Compound & Space group & Functional & Theoretical bandgap [eV] & measured \\
\hline
cubic Li$_8$NaNSe$_3$ & Pm$\bar{3}$m & DFT-r2SCAN & 2.76 & - \\
tetragonal In$_5$AgSe$_8$ & P$\bar{4}$2m & DFT-HSE06 & 1.17 & band gap 1.1 eV (polycrystal, UV-vis absorption edge) \\
cubic PdKRb & F$\bar{4}$3m & r2SCAN+rVV10 & 0.89 & - \\
B2 RbBr & - & DD-RSH-CAM with spin-orbit coupling & 7.25 & RbBr (Fm-3m): band gap 7.2 eV \\